Crystal; Space group; Case; Method; Remark; Result; experimental value
ZnCdMg2O4; Cm; neutral cadmium-on-zinc antisite (site 2 of 2), 32-atom supercell, elemental reference states; PW91; doubtful: it includes the strain energy of another functional's geometry; energy of formation 1.13 eV; -
Na6Cl5I; Cmmm; neutral Na vacancy (site 1 of 4), 24-atom cell; PBEsol; -; "calculated widest band gap in the vicinity of the Fermi level 4.377 eV; calculated HOMO-LUMO gap 0.000 eV"; -
Ti2HfN3; P-3m1; -; PBEsol; -; "length of lattice vector a 3.059 Å; length of lattice vector c 7.423 Å"; -
Al9NbTi2; C2/m; mercury replacing aluminum (site 1 of 4), on 1 of 18 sublattice sites; optB88-vdW; doubtful: it includes the strain energy of another functional's geometry; substitution energy 1.54 eV; -
In8Ga4PNSb10; P3m1; -; PBE; -; calculated band gap 0.00 eV; -
Janus SnSSe; P3m1; sheet, 4 layers; PBE+D3(BJ); -; energy of cleavage 0.37 J m⁻²; -
CoNiB2; Amm2; (010) surface, 7.3 Å film; PET-OMat-S (machine-learned potential); -; surface energy per unit area 2.74 J m⁻²; -
CaLi4N2; I41/amd; -; PBEsol; -; E_f -0.56 eV atom⁻¹; -
K4HgAsP; R3m; -; AM05; -; "longitudinal acoustic velocity (polycrystalline average) 3.149 km s⁻¹; transverse elastic wave velocity in the polycrystal 1.742 km s⁻¹; θD from the mean sound velocity 174.0 K"; -
rutile VO2; P42/mnm; -; PBEsol; -; net magnetization 0.33 μB/atom; -
ZnMg2O3; C2/m; (010) surface, 4.5 Å slab; PBE+D3(BJ); -; valence band maximum below the vacuum level 4.96 eV; -
AlGaN2; -; (11-20)-oriented film, t ≈ 8 Å, outermost Ga atoms replaced with B; PBEsol; -; valence band maximum below the vacuum level 5.37 eV; -
zinc-blende CuCl; -; (110) surface, 5.6 Å slab; PBEsol; -; "mean distance to the closest neighbouring atom 2.243 Å; vertical distance between the film's topmost and bottommost nuclei 4.269 Å; separation of the closest pair of atoms 2.222 Å"; -
ZrHfS4; C2/m; 2D slab, thickness 1 layer; rev-vdW-DF2; -; CBM depth below vacuum 5.44 eV; -
beta-PbF2; -; (111) surface, 10.2 Å slab; optB88-vdW; doubtful: the cell isn't fully relaxed; CBM depth below vacuum 2.53 eV; -
Ni2KSe2; I4/mmm; (100) surface, 3.9 Å slab; r2SCAN; -; electronic density of states near the Fermi level (within about 0.2 eV) 0.730 states/eV per atom; -
ZnCdTe2; I-42d; (110) surface, 4.5 Å slab; PBE+D3(BJ); -; calculated band gap 2.30 eV; -
SiGeN2O; P21; -; LDA; -; calculated band gap 3.96 eV; -
SnZr2SiO8; I-4m2; (100) surface, 6.8 Å slab; HSE06@PBE; -; calculated band gap 4.06 eV; -
In2GaAl3N6; P3m1; neutral In-on-Al antisite (site 2 of 3), 36-atom cell, from the pure elements; r2SCAN; doubtful: it includes the strain energy of another functional's geometry; energy of formation 2.61 eV; -
NbTaAs2; Imm2; -; HSE06; -; calculated band gap 0.00 eV; -
Co2ReWP2; Pmn21; -; SevenNet-l3i5 (machine-learned potential); -; E_f -0.45 eV atom⁻¹; -
HfO2; Pbca; (001) surface, 15.1 Å slab; HSE06@PBE; -; calculated lowest direct band-gap energy E_dir 5.195 eV; bulk HfO2 (monoclinic, P21/c): smallest direct gap = 5.61 eV (powder, 300 K, diffuse reflectance)
CsI3; Pnma; (001) surface, 10.5 Å slab; PBE; -; surface energy per unit area 0.06 J m⁻²; -
Au3Rb3Sb2; R-3m; -; r2SCAN+D3(BJ); -; atomic volume 32.4 Å^3/atom; volume = 32.49 Å³/atom (diffraction)
InScY2N4; I-4m2; (100) surface, 4.8 Å slab; r2SCAN; -; calculated lowest direct band-gap energy E_dir 1.414 eV; -
Zr3HfO8; P-4m2; tantalum replacing zirconium (site 2 of 2), Ta doping level: 16.7%; LDA; -; "net μ_spin per cell 0.919 μ_B; maximum local spin moment 0.513 μ_B"; -
MoNbS4; P-6m2; nitrogen replacing sulfur (next to 3 Nb), 6.25% N-doped, under +3% (0001) epitaxial strain; GFN1-xTB (tight binding); -; electronic density of states near the Fermi level (within about 0.4 eV) 0.409 states/eV per atom; -
marcasite FeTe2; Pnnm; (010) surface, 6.2 Å slab; PW91; doubtful; electronic density of states near the Fermi level (within about 0.2 eV) 0.751 states/eV per atom; -
Sc4YN5; C2/m; (100) surface, 18.8 Å slab; LDA; -; CBM depth below vacuum 3.61 eV; -
CaAs3; C2/m; -; optB88-vdW; -; E_f -0.59 eV atom⁻¹; -
Ge2Si3; C2/m; (100) surface, 9.8 Å film with H-terminated surfaces; PBE; -; valence band maximum below the vacuum level 4.38 eV; -